Al2NP in Cm, -2% uniaxial strain along [100]; hybrid DFT (HSE06); calculated band gap: 1.0 eV
SnMgCu2S2Se2 in C2, no. 5; hybrid DFT (HSE06); calculated band gap: 1.3 eV
Tl2SBr2Cl4 in I4/mmm, no. 139; hybrid DFT (HSE06); calculated band gap: 2.5 eV
Nb5Mn in Cmmm; WC; calculated band gap: 0.0 eV
ZrAg5 in P4/mmm; DFT (r2SCAN); calculated band gap: 0.0 eV
SnHfO4 in P2/c, no. 13; hybrid DFT (HSE06); calculated band gap: 5.2 eV
ScY2MgN in P4/mmm, no. 123; sX-LDA; calculated band gap: 0.0 eV
GaSc2N3 in Immm, no. 71, +1.2% biaxial strain in the (001) plane; B3LYP; calculated band gap: 2.4 eV
ordered Cd0.75Zn0.25Se in I-42m, no. 121; r2SCAN0; calculated band gap: 2.6 eV
NaCl-type barium oxide, +2.4% uniaxial strain along [001], other dimensions held; DSH; calculated band gap: 4.6 eV [lab value: unstrained BaO (NaCl structure, Fm-3m): band gap 3.98 eV (2 K, direct, at X)]
Zn4SSe2Te in P-4m2, no. 115; PBEsol+D3; calculated band gap: 1.0 eV
GaPd2Sc3 in P4/mmm, no. 123; DFT-PBEsol; calculated band gap: 0.0 eV
AcCsTeSe in R3m, no. 160; hybrid DFT (HSE06); calculated band gap: 2.8 eV
CrMo3Zr2 in R-3m, no. 166; WC; calculated band gap: 0.0 eV
cesium hexachloroantimonate in R-3, no. 148; hybrid DFT (HSE06); calculated band gap: 3.3 eV
Sr5Se4Te in Immm, +3.6% uniaxial strain along [001]; DFT-PBEsol; calculated band gap: 1.7 eV
AlNiSb in F-43m, no. 216; DFT (LDA); calculated band gap: 0.0 eV
WRu2Zn in Fm-3m, at 2.5 GPa; DFT (r2SCAN); calculated band gap: 0.0 eV
AuPtRhHf in Pmmm, no. 47; hybrid DFT (HSE06); calculated band gap: 0.0 eV
half-Heusler PtScSb in F-43m, no. 216; hybrid DFT (HSE06); calculated band gap: 1.0 eV
Sc2AsPO6 in R3m, no. 160; DFT (LDA); calculated band gap: 3.6 eV
Nb2Ge in P4/nmm; HSE12s; calculated band gap: 0.0 eV [lab value: Nb2Ge (phase not stated): band gap 0 eV (a metal, no gap)]
PdMn in Cmmm, no. 65; hybrid DFT (HSE06) (remark: not the ground state; doubtful: it relaxed to a cell whose proportions differ from the given one's by over 8%); calculated band gap: 0.0 eV [lab value: PdMn (P4/mmm): band gap 0 eV (metallic, no gap)]
potassium hydrosulfide in P21/m, no. 11; HSEsol; calculated band gap: 4.4 eV
InCaSrNaBr6 in R3, no. 146, on the lattice of NaCaCdInBr6; HSE03+SOC; calculated band gap: 3.7 eV
Hf3SiO8 in P-43m, no. 215; hybrid DFT (HSE06); calculated band gap: 6.0 eV
orthorhombic perovskite lanthanum indate, -2.25% uniaxial strain along [100], other dimensions held; r2SCAN0; calculated band gap: 5.8 eV
indium monoselenide in P-1, no. 2; LDA (VWN); calculated band gap: 0.6 eV [lab value: InSe (layered bulk crystal, polytype not specified, R3m): band gap 1.35 eV (optical transmission)]
Na2H2ClF3 in Pm, no. 6; rev-vdW-DF2; calculated band gap: 4.6 eV
YCsS2 in R3m, no. 160; hybrid DFT (HSE06); calculated band gap: 3.3 eV
tetragonal SiS2 in I-42d; hybrid DFT (HSE06); calculated band gap: 4.2 eV
TaRb2SCl5 in I4mm, no. 107; hybrid DFT (HSE06); calculated band gap: 3.5 eV